First-principles data

* γ′-tetracobalt nitride, under biaxial strain of +1.6% in the (001) plane: r2SCAN meta-GGA lowest zone-center optical phonon frequency (negative if imaginary) 120.1 1/cm
* zinc-blende boron nitride, -2.4% strain applied along the [001] axis: non-SCC DFTB (tight binding) theoretical E_gap 8.61 eV [experiment: unstrained BN (cubic (zincblende), F-43m): band gap = 6.0 eV (indirect)]
* MgWS4 (space group P2/c): PET-MAD-S 1.6 (machine-learned potential) (remark: without LO-TO splitting) highest phonon wavenumber at q = 0 (without LO–TO splitting) 463 1/cm
* RuB (space group Immm): PET-OMAD-S (machine-learned potential) θ_D from the mean sound velocity 561.6 K
* Sc2Ru3Sn (space group P-3m1): r2SCAN meta-GGA unit cell dimension a 4.550 Å, lattice parameter c 5.431 Å, mass density 8.727 g/cm3, average distance from each atom to its closest neighbor 2.708 Å
* K2TeBr4I2 (space group C2/m): DFT (PBEsol) transverse sound velocity v_t of the polycrystalline aggregate 0.910 km s⁻¹, θ_D from the mean sound velocity 92.34 K
* Sr2Ca2Zn2BiAs3 (space group No. 8): r2SCAN meta-GGA ΔE_f -1.09 eV per atom
* HfTa2Cu (space group No. 123): HSE06 hybrid DFT theoretical E_gap 0.00 eV
* MgMn2O3 (space group Immm), on the lattice of MgCu2O3: DFT (PBEsol) density of electronic states g(E) within roughly 0.4 eV on either side of the Fermi level 0.340 states/eV per atom, DOS spin polarization near E_F -5.68 %, largest normal-mode wavenumber at the simulation cell's Brillouin-zone center 598.4 1/cm, maximum local spin moment 3.841 μB
* ZrCu2Zn (space group Fm-3m): PET-OMAD-S (machine-learned potential) mean atomic volume 14.3 Å3/atom [experiment: volume = 14.75 Å³/atom (diffraction)]
* chalcopyrite NaPN2 (space group No. 122): DFT-LDA mean atomic volume 10.5 Å3/atom [experiment: volume = 10.78 Å³/atom (diffraction)]
* SnGe5 (space group Imm2), +4.5% biaxial strain in the (010) plane: HSEsol energy difference ΔE with respect to the unstrained lattice 45.11 meV atom⁻¹, mean in-plane stress (negative in compression) 6.161 GPa